Q: What does PBE0@PBE give for monoclinic ordered CdSe<sub>0.5</sub>Te<sub>0.5</sub> (No. 8)?
A: The calculated band gap is 1.92 eV.

Task: estimate the GW (G0W0 from PBE) result for hexagonal ordered W<sub>0.5</sub>Mo<sub>0.5</sub>S<sub>2</sub> (No. 187).
Answer: calculated band gap 1.25 eV
In the lab, W0.5Mo0.5S2 (alloy, P63/mmc) shows a band gap of 1.4 eV (photoluminescence at ambient conditions).

Task: estimate the DFT (PBEsol) result for monoclinic ordered Ge<sub>2.5</sub>Si<sub>0.5</sub>N<sub>4</sub> (No. 6).
Answer: calculated band gap 2.47 eV

Task: estimate the HSE06 hybrid DFT result for Pb2TiSnO6 (I4/m) (+1% biaxial strain in the (110) plane).
Answer: calculated band gap 3.32 eV